Computed values

Task: estimate the DD-r2SCANH+SOC result for Rb2ZrCl2I4 [C2/m] (biaxial ε∥ = +0.5%, (001) plane).
Answer: theoretical Eg (direct) 4.053 eV

Measurements on Si0.5Ge0.5 (diamond-type random alloy, Fd-3m) find a highest zone-centre phonon of 490 cm⁻¹ (film, 300 K, Raman scattering).
Task: estimate the DFT-PBEsol result for zinc blende Si0.5Ge0.5 (+2.4% biaxial (110) strain at constant perpendicular cell length) (remark: without LO-TO splitting).
Answer: maximum zone-center phonon frequency (no LO-TO splitting) 391 cm⁻¹

Q: What does DFT (r2SCAN) give for the vanadium iron antimonide VFeSb [F-43m]?
A: The volume per atom is 15.9 A^3/atom.

Q: What does r2SCAN+D3(BJ) give for Ac2SeSBr2 [P-4m2] (+1% biaxial strain in the (001) plane)?
A: The theoretical band gap is 3.32 eV.

Q: What does DFT-PBEsol give for the zinc gallium nitride ZnGaN2 [P-4m2]?
A: The average DOS within approximately ±0.4 eV of the Fermi level is 0.481 states/eV per atom and the maximum zone-centre phonon frequency ω_max of the modelled cell is 632.8 cm⁻¹.

Task: estimate the DFT-PBEsol result for the thallium aluminum molybdenum oxide TlAlMo2O8 [P-3m1].
Answer: total (electronic + ionic) dielectric constant 10.2

Task: estimate the DFT-PBEsol result for intermetallic Ti3MoRu2 [P4/mmm] (remark: without LO-TO splitting).
Answer: maximum zone-center phonon frequency (no LO-TO splitting) 349 cm⁻¹

Task: estimate the DFT-PBEsol result for intermetallic TiW2Ru [Immm].
Answer: volume per atom 15.0 A^3/atom

Task: estimate the SOGGA result for the cesium neodymium sulfide CsNdS2 [P63/mmc].
Answer: volume per atom 29.2 A^3/atom

Task: estimate the vdW-DF-C09 result for AlB3N4 [Cm] (under uniaxial strain of -0.8% in the [100] direction).
Answer: strain energy per atom 0.344 meV atom⁻¹ and σ_uniaxial (tensile > 0) -1.643 GPa

Task: estimate the DFT (r2SCAN) result for PGaSO6 [P312].
Answer: lowest optical phonon frequency at Γ (imaginary shown as negative) -431.6 cm⁻¹

Q: What does DFT (r2SCAN) give for NaLi2Ac3Sb3H3 [R3]?
A: The average high-frequency dielectric constant is 9.918 and the directionally averaged long-wavelength refractive index is 3.149.

Q: What does DFT-PBEsol give for intermetallic Ta3Ir6Cu2Au [Immm]?
A: The average DOS within approximately ±0.4 eV of the Fermi level is 0.594 states/eV per atom, the G_Hill is 125.7 GPa, the Young's modulus E in the Hill approximation is 329.9 GPa, the maximum zone-centre phonon frequency ω_max of the modelled cell is 201.1 cm⁻¹, the ΔH_mix relative to TaIr2Cu (I4/mmm) and TaIr2Au (I4/mmm) is 2.139 meV atom⁻¹ and the ν (Hill average) is 0.313.

Q: What does RPA@r2SCAN give for GaBAl4N6 [Cm]?
A: The ΔH_mix relative to GaAl2N3 (Imm2) and BAl2N3 (Imm2) is 28.96 meV atom⁻¹.

Q: What does DFT (r2SCAN) give for NbIr4 [I4/m]?
A: The ρ is 19.32 g cm⁻³, the ⟨dNN⟩ is 2.711 Å, the lattice constant a is 6.148 Å, the unit-cell edge length c is 3.919 Å and the average Ir-site bond length (12 nearest neighbors) is 2.755 Å.

Task: estimate the DFT (r2SCAN) result for intermetallic Ti6Au4InPb [I4/mmm] (remark: doubtful: the cells may be in different spin or electronic states, so their differences needn't come from the stated change).
Answer: ρ 10.93 g cm⁻³, ⟨dNN⟩ 2.855 Å, lattice constant a 4.189 Å, unit-cell edge length c 24.19 Å, average nearest-neighbor distance around In (CN = 12) 3.013 Å and average nearest-neighbor distance around Pb (CN = 12) 3.013 Å

Task: estimate the LAK result for RbCdIrBrCl5 [P1] (remark: doubtful: it includes the strain energy of another functional's geometry).
Answer: formation energy from the elements -1.35 eV atom⁻¹

Q: What does LC-ωPBE give for Ba2AlTaO6 [Fm-3m]?
A: The theoretical band gap is 10.71 eV.

Task: estimate the DFT-PBEsol result for BaCrSO [P21/m].
Answer: volume per atom 18.7 A^3/atom

Task: estimate the rev-vdW-DF2 result for the titanium vanadium germanide TiVGe [I4/mmm].
Answer: volume per atom 15.1 A^3/atom

Measurements on unstrained Li2O (Fm-3m) find a density of 2.02 g/cm³.
Q: What does DFT (r2SCAN) give for the lithium oxide Li2O [P42/mnm] (biaxial ε∥ = -1.2%, (110) plane)?
A: The lattice constant a is 4.259 Å, the unit-cell edge length c is 3.024 Å, the ρ is 1.810 g cm⁻³, the ⟨dNN⟩ is 1.877 Å, the minimum first-shell distance around O is 1.864 Å and the longest O bond length in the first coordination shell is 1.894 Å.

Q: What does DFT (r2SCAN) give for the potassium aluminum indium oxide K2AlInO4 [P2/m]?
A: The formation energy from the elements is -2.15 eV atom⁻¹.

Task: estimate the DFT-PBEsol result for Ge2Si [P-3m1] (biaxial ε∥ = +0.75%, (0001) plane).
Answer: volume per atom 22.0 A^3/atom

Q: What does hybrid DFT (HSE06) give for the magnesium bismuth oxide MgBiO3 [R-3]?
A: The lattice constant a is 5.554 Å, the unit-cell edge length c is 14.96 Å, the ρ is 7.013 g cm⁻³, the ⟨dNN⟩ is 2.072 Å, the minimum first-shell distance around Bi is 2.102 Å and the longest Bi bond length in the first coordination shell is 2.340 Å.